{"compound": "Ca2LaBiO6", "space_group": "#148", "method": "DFT (PBEsol)", "bulk modulus [GPa]": 111}
{"compound": "BaAgP", "space_group": "#63", "method": "hybrid DFT (HSE06)", "volume [Å³/atom]": 26, "experimental value": "BaAgP (P63/mmc): volume = 25.76 Å³/atom (diffraction)"}